With LDA (VWN), we obtain for TiFe4Ir (F-43m) (spins up-up-down-down) a DOS within ~0.2 eV of E_F of 1.630 states/eV per atom, a maximum atom-resolved spin moment of 1.192 μ_B and an energy relative to the FM-initialized state of 75.81 meV per Fe atom.
With MN15-L, we obtain for the calcium iridium oxide Ca2IrO4 (Cmce, orthorhombic) (under 8 GPa) a DOS within ~0.4 eV of E_F of 0.445 states/eV per atom.
Calculations on the europium strontium titanium oxide EuSrTi2O6 (I-42m, tetragonal) with PET-OMat-S (machine-learned potential) yield a mean atomic volume of 12 Å3/atom.
Calculations on pyrite PdSe2 (uniaxial strain ∥ [010]: +1%) with PBEsol yield a density ρ of 7.524 g/cc, a ⟨d_NN⟩ of 2.485 angstrom, a shortest Pd–neighbor distance in the first coordination shell of 2.563 angstrom, a largest Pd–ligand distance in the first coordination shell of 2.591 angstrom and an average Poisson strain of -0.407 %. In experiments on unstrained PdSe2 (distorted pyrite-type orthorhombic, Pbca), the density is 6.77 g/cm³.
Calculations on the palladium platinum silicide PdPt3Si4 (Pm, monoclinic) with HSE06 yield a calculated band gap E_g of 0.0 eV.
With LDA, we obtain for the palladium tin selenide PdSnSe4 (C2/m, monoclinic) (input structure in space group P-1) a ΔH_f of -0.4 eV atom⁻¹.
Calculations on Pb2VO4 (I4/mmm) with PBEsol+SOC yield a DOS within ~0.2 eV of E_F of 0.326 states/eV per atom, a maximum atom-resolved spin moment of 0.905 μ_B and a largest orbital moment magnitude on any atom of 0.007 μ_B.
With PBEsol, we obtain for Ta2CrWN2 (P21/m) a calculated band gap E_g of 0.0 eV.
Calculations on CrRuFe2 intermetallic (P4/mmm, tetragonal) (uniaxial strain ∥ [110]: +2.4%) with BEEF-vdW (remark: doubtful) yield a DOS within ~0.2 eV of E_F of 1.205 states/eV per atom, an average electron speed at the Fermi level of 3.046 10⁵ m/s, a spin polarization ratio near the Fermi energy of -26.24 %, a maximum atom-resolved spin moment of 2.224 μ_B, an energy difference ΔE with respect to the unstrained lattice of 5.063 meV per atom and a uniaxial normal stress (compression negative) of 5.255 GPa.
Calculations on LaPt2Ga2 intermetallic (P4/nmm, tetragonal) with HSEsol (remark: doubtful: the cell is unstable against strain in DFT) yield a bulk elastic modulus of 138 GPa.
Calculations on ordered In0.75Ga0.25N (R-3m, rhombohedral) (under 5 GPa) with HSE06 yield a calculated direct band gap of 1.749 eV.
With HSE03, we obtain for the vanadium telluride V2Te9 (C2/c, monoclinic) a calculated band gap E_g of 0.5 eV.
With r²SCAN, we obtain for Cd2Sn2STe3 (P4mm) a mean atomic volume of 29 Å3/atom.
With PBEsol, we obtain for TiMnRu2 intermetallic (P4/mmm, tetragonal) a DOS within ~0.2 eV of E_F of 0.536 states/eV per atom, an average electron speed at the Fermi level of 4.322 10⁵ m/s, a spin polarization ratio near the Fermi energy of 55.43 %, a maximum atom-resolved spin moment of 2.982 μ_B, a MAE (positive for easy axis) of 0.055 meV per atom and a K_u of 0.649 MJ/m³.
With HSE06, we obtain for EuAgTeF (P4/nmm, tetragonal) (uniaxial strain ∥ [110]: +3%) a maximum atom-resolved spin moment of 6.724 μ_B.
Calculations on ordered In0.6Al0.4P (R3m, rhombohedral) (-3% (11-20) biaxial strain, out-of-plane dimension fixed) with r²SCAN yield a ⟨d_NN⟩ of 2.396 angstrom, a shortest P–neighbor distance in the first coordination shell of 2.305 angstrom and a largest P–ligand distance in the first coordination shell of 2.503 angstrom.
With HSE06, we obtain for the cesium uranium fluoride CsUF6 (R-3, rhombohedral) a mean atomic volume of 21 Å3/atom. In experiments on it, the volume is 19.58 Å³/atom (diffraction).
Calculations on Nb2In intermetallic (I4/mmm, tetragonal) with HSE06 (remark: without LO-TO splitting) yield a highest phonon wavenumber at q = 0 (without LO–TO splitting) of 220 cm⁻¹.
With r²SCAN, we obtain for ordered Cs0.75K0.25F (R3m, rhombohedral) (remark: doubtful) a harmonic mean of the directional hole effective masses of 1.878 m_e.
With optB88-vdW+SOC, we obtain for Ni4Ag intermetallic (I4/m, tetragonal) a calculated band gap E_g of 0.0 eV.
Calculations on Cu2ZnSiTe4 (Ama2) with PBEsol yield a calculated band gap E_g of 0.2 eV. In the lab, Cu2ZnSiTe4 (tetragonal, I-42m) shows a band gap of 1.47 eV.
Calculations on Cu3NiSe2S2 (Cmm2, orthorhombic) with PET-OMat-S (machine-learned potential) yield a wavenumber of the lowest-lying optical phonon at the Brillouin zone centre (negative if imaginary) of 67.27 cm⁻¹.
With PBEsol, we obtain for the hafnium tantalum tungsten carbide HfTa2WC3 (R3m, rhombohedral) a ΔH_f of -0.6 eV atom⁻¹.
With r²SCAN, we obtain for Mg3Cu4Al (I4/mmm) a density ρ of 5.071 g/cc, a ⟨d_NN⟩ of 2.626 angstrom, a lattice constant a of 4.347 angstrom, a lattice parameter c of 12.27 angstrom and an average Cu-site bond length (14 nearest neighbors) of 2.838 angstrom.